With DFT (r2SCAN), we obtain for BaSrInF7 (space group Pnma) an average volume per atom of 14.9 Å^3/atom.
Calculations on In2TaO5 (space group No. 2) with DFT (r2SCAN) yield an average volume per atom of 13.4 Å^3/atom.
Calculations on CuOsO3 (space group I4122) with r2SCAN+U yield an average volume per atom of 12.8 Å^3/atom.
With r2SCAN+U, we obtain for InAlO3 (space group No. 159) (spin polarization neglected) an average volume per atom of 10.6 Å^3/atom.
Calculations on CsTaS4 (space group No. 9) with hybrid DFT (HSE06) yield an average volume per atom of 30.6 Å^3/atom.
Calculations on NdTi5Sb (space group No. 11) with DFT (r2SCAN) yield an average volume per atom of 21.6 Å^3/atom.
Calculations on ScGa3N4 (space group No. 26) with DFT (r2SCAN) yield an average volume per atom of 12.1 Å^3/atom.
With r2SCAN+U, we obtain for BaTi2O4 (space group No. 13) an average volume per atom of 14.6 Å^3/atom.
With r2SCAN+rVV10, we obtain for SnSe3 (space group No. 1) an average volume per atom of 27.9 Å^3/atom.
Calculations on Au2SiTe3 (space group No. 14) (spin polarization neglected) with r2SCAN+rVV10 yield an average volume per atom of 27.4 Å^3/atom.
Calculations on Tl5Si2 (space group No. 25) with DFT (r2SCAN) yield an average volume per atom of 27.2 Å^3/atom.
Calculations on Ti3VO5 (space group No. 8) with DFT (r2SCAN) yield an average volume per atom of 10.1 Å^3/atom.
Calculations on CoSn2Si2 (space group P1) with DFT (r2SCAN) yield an average volume per atom of 21.9 Å^3/atom.
Calculations on CuMgMnPtSe4 (space group No. 115) with DFT (r2SCAN) yield an average volume per atom of 23.1 Å^3/atom.
With r2SCAN+rVV10, we obtain for Zr2SnO6 (space group No. 14) an average volume per atom of 11.8 Å^3/atom.
Calculations on OsCl5 (space group P-1) with r2SCAN+rVV10 yield an average volume per atom of 24.3 Å^3/atom.
Calculations on LiCd2GaTe4 (space group No. 121) with r2SCAN+rVV10 yield an average volume per atom of 32.0 Å^3/atom.
Calculations on Ca2Si (space group No. 129) with DFT (r2SCAN) yield an average volume per atom of 28.9 Å^3/atom.
Calculations on Mn2ZrGa (space group No. 225) with DFT (r2SCAN) yield an average volume per atom of 15.9 Å^3/atom.
In the lab, WB2 (P6/mmm) shows a volume of 8.03 Å³/atom (diffraction). Calculations on ReB2-type WB2 with DFT (r2SCAN) yield an average volume per atom of 9.5 Å^3/atom.
Calculations on Co2O2(TeO3) (space group No. 15) with r2SCAN+rVV10 yield an average volume per atom of 11.2 Å^3/atom.
Calculations on ZnSiO2 (space group Ima2) with DFT (r2SCAN) yield an average volume per atom of 29.6 Å^3/atom.
With r2SCAN+U, we obtain for LiMn2Ti2VO8 (space group No. 96) an average volume per atom of 11.0 Å^3/atom.
With r2SCAN+rVV10, we obtain for Cr4SeS5 (space group No. 5) an average volume per atom of 17.4 Å^3/atom.